Cd3(CO3)(SeO3)(OH)2 (Pnma): theory against experiment

### Volume
| source | value | notes |
|---|---|---|
| lab | 11.92 Å³/atom | diffraction |
| r2SCAN meta-GGA | 11.91 Å³/atom | calculated |
| r2SCAN+rVV10 | 11.71 Å³/atom | calculated |